Calculated properties

Q: What does LDA give for Al5As2PSb2 [#160]?
A: The V/N is 24.4 Å^3/atom.

Task: estimate the r2SCAN result for orthorhombic LaInO3 [Pnma] (-1% biaxial strain in the (001) plane).
Answer: calculated energy band gap 3.36 eV

Task: estimate the LAK result for ordered Ge1.5Si1.5N4 [#174].
Answer: electron effective mass 0.36 m0

Task: estimate the PBE result for ordered Mg0.5Zn0.5Se [#160] (at 4.5 GPa).
Answer: electron effective mass 0.14 m0

Q: What does PBE give for LaCuOSe [P4/nmm] (+2% biaxial strain in the (001) plane)?
A: The lowest Γ-point phonon frequency excluding acoustic modes (imaginary reported as negative) is 24.24 cm⁻¹, the direction-averaged optical dielectric constant is 8.184 and the n_avg (long-wavelength limit, mean over directions) is 2.861.

Q: What does PBEsol give for TaNb3VN5 [R3m] (at 6 GPa)?
A: The D(E) averaged from about 0.2 eV below to about 0.2 eV above EF is 0.514 states/eV per atom.

Task: estimate the MACE-MPA-0+D3(BJ) (machine-learned potential) result for CuAu-ordered GaAlN2 [P-4m2] (+1% biaxial strain in the (001) plane).
Answer: energy relative to the unstrained structure 1.666 meV/atom and mean in-plane stress (negative in compression) 2.417 GPa

Task: estimate the PBE result for orthorhombic-II HfO2 (+2% biaxial strain in the (010) plane, other dimensions held).
Answer: total (electronic + ionic) dielectric constant 37.8
Experimentally, HfO2 (phase not stated) has a static permittivity of 25 (gate dielectric).

Task: estimate the SevenNet-l3i5 (machine-learned potential) result for rock-salt SnS [Fm-3m] (+1% biaxial strain in the (001) plane).
Answer: energy relative to the unstrained structure 2.090 meV/atom and mean in-plane stress (negative in compression) 1.313 GPa

Task: estimate the r2SCAN result for CdO3Sn2 [#12] (+1.2% uniaxial strain along [010]).
Answer: electron effective mass 0.45 m0

Q: What does r2SCAN give for Cu2GeTe4Zn [#121] (+2% biaxial strain in the (100) plane, other dimensions held)?
A: The average nearest-neighbour interatomic distance is 2.614 Å, the shortest Te–neighbor distance in the first coordination shell is 2.588 Å and the longest center-to-vertex distance in the Te coordination polyhedron is 2.704 Å.

Task: estimate the PBEsol result for N2W [#187] (+2% uniaxial strain along [1-100]).
Answer: a-axis length 2.936 Å, cell length c 3.877 Å, density ρ 12.31 g/cm³, average nearest-neighbour interatomic distance 1.635 Å, shortest N–neighbor distance in the first coordination shell 1.412 Å and longest center-to-vertex distance in the N coordination polyhedron 1.412 Å
As measured, unstrained N2W (phase not stated) has a density of 7.7 g/cm³ (298 K).

Task: estimate the PBEsol result for In5N2Sb2As [C2].
Answer: In-site bond distance averaged over the first neighbor shell 2.206 Å

Task: estimate the LDA result for ordered Sn0.25Ge0.75 [#156].
Answer: heat of formation 0.07 eV/atom

Task: estimate the r2SCAN result for AsGaInSb [#156] (-1% biaxial strain in the (0001) plane).
Answer: D(E) averaged from about 0.2 eV below to about 0.2 eV above EF 0.090 states/eV per atom

Task: estimate the PET-OMat-S (machine-learned potential) result for Al3Ga3In2N8 [#6] (remark: without LO-TO splitting).
Answer: highest phonon wavenumber at q = 0 (without LO–TO splitting) 748 cm⁻¹

Q: What does PET-OMat-S (machine-learned potential) give for MgS6Se2Zn7 [#156] (-1.5% biaxial strain in the (0001) plane)?
A: The energy relative to the unstrained structure is 4.050 meV/atom and the mean in-plane stress (negative in compression) is -2.062 GPa.

Task: estimate the rigid-ion Morse (force field) result for BaO9Sr2Ti3 [#123] (+0.8% biaxial strain in the (001) plane).
Answer: V/N 12.4 Å^3/atom

Q: What does r2SCAN give for tetragonal PSn (remark: doubtful: it includes the strain energy of another functional's geometry)?
A: The heat of formation is -0.01 eV/atom.

Q: What does PBEsol give for ScZnAlC2 [P-4m2] (at 4.5 GPa)?
A: The a-axis length is 3.610 Å, the cell length c is 4.882 Å, the density ρ is 4.210 g/cm³, the average nearest-neighbour interatomic distance is 2.177 Å, the shortest Zn–neighbor distance in the first coordination shell is 2.175 Å and the longest center-to-vertex distance in the Zn coordination polyhedron is 2.553 Å.

Q: What does vdW-DF-cx give for HfZrCN [Cm]?
A: The calculated energy band gap is 0.00 eV.

Task: estimate the PBEsol result for O6RuSr2Zr [#87].
Answer: heat of formation -2.65 eV/atom

Q: What does r2SCAN+rVV10 give for Ni2AuAlSb2 [R3m] (-1.2% biaxial strain in the (0001) plane)?
A: The D(E) averaged from about 0.2 eV below to about 0.2 eV above EF is 0.368 states/eV per atom.

Task: estimate the r2SCAN result for Ga2ISb [#187].
Answer: D(E) averaged from about 0.2 eV below to about 0.2 eV above EF 0.324 states/eV per atom

Task: estimate the PBEsol result for Ag2H2OS [#6].
Answer: V/N 13.8 Å^3/atom

Q: What does HSEsol give for NbO4V [#119] (spins alternating (110) planes)?
A: The maximum atom-resolved spin moment is 1.478 μ_B.

Task: estimate the HSE06 result for a freestanding sheet of CdO (+2.4% biaxial strain in its plane).
Answer: E_vac − E_VBM 5.11 eV

Q: What does r2SCAN give for WMo3 [Cmmm] (-4.5% uniaxial strain along [010]) (remark: doubtful)?
A: The energy relative to the unstrained structure is 31.46 meV/atom.

Q: What does MACE-MPA-0 (machine-learned potential) give for AgCdCu [#74] (remark: without LO-TO splitting)?
A: The highest phonon wavenumber at q = 0 (without LO–TO splitting) is 244 cm⁻¹.

Task: estimate the PBEsol+D3 result for In4O4SeTe [#65].
Answer: D(E) averaged from about 0.2 eV below to about 0.2 eV above EF 0.215 states/eV per atom

Q: What does CHGNet 0.3.0 (machine-learned potential) give for CeSi [#62] (-1% uniaxial strain along [010])?
A: The V/N is 22.9 Å^3/atom.
Experiment gives unstrained CeSi (Pnma) a volume of 24.42 Å³/atom (diffraction).

Task: estimate the PET-OMat-S (machine-learned potential) result for BiBrIn2 [#44] (+1.5% biaxial strain in the (001) plane) (remark: doubtful: it relaxed to a cell whose proportions differ from the given one's by over 8%).
Answer: energy relative to the unstrained structure 2.479 meV/atom and mean in-plane stress (negative in compression) 0.788 GPa